Simulation summary

[HLE17] BaPdI4O12 (P1): computed widest gap near the Fermi level = 2.211 eV, computed gap between filled and empty levels = 2.211 eV; vs measured: band gap 1.97 eV (UV-vis diffuse reflectance)
[HISS] Zn5S4Te (I-4), (100) surface, 4.3 Å film: electron affinity = 3.57 eV
[SevenNet-0 (machine-learned potential)] Sr2MnCu3As4 (P-4m2) (remark: not the ground state): formation energy = -0.52 eV/atom
[EAM (force field)] FePdNi3 (P-1): volume = 12.0 Å³/atom
[HSE06 hybrid DFT] ZrTi2Se6, 2D sheet: computed widest gap near the Fermi level = 0.525 eV, computed gap between filled and empty levels = 0.525 eV
[r2SCAN meta-GGA] Cs5CuAs2 (R-3m), (10-10) slab, film 8.8 angstroms in thickness: work function = 1.44 eV
[r2SCAN meta-GGA] FeGa3 (P42/mnm), Hg substituting for Ga (3-fold site), 1 in 24 (remark: doubtful): mean distance from the doped site to its 3 nearest neighbours = 2.604 Å
[DFT-LDA] NbW3S7Se (P3m1): density of states within about 0.4 eV of the Fermi level = 0.206 states/eV per atom
[HSE06 hybrid DFT] CaFeOSe (Pnma), neutral calcium monovacancy, 32-atom supercell, referenced to the pure elements (remark: doubtful: it includes the strain energy of another functional's geometry): formation energy = 5.25 eV
[HSE12s+SOC] HfTaB4 (P6/mmm), (11-20) slab, film 4.7 angstroms in thickness: density of states within about 0.2 eV of the Fermi level = 0.331 states/eV per atom
[evGW0@r²SCAN] AsSeCl (P2_1/m): computed band gap = 1.72 eV
[HSE06 hybrid DFT] TaIr2Cu (I4/mmm): density of states within about 0.2 eV of the Fermi level = 0.330 states/eV per atom, mean Fermi velocity = 7.731 10⁵ m/s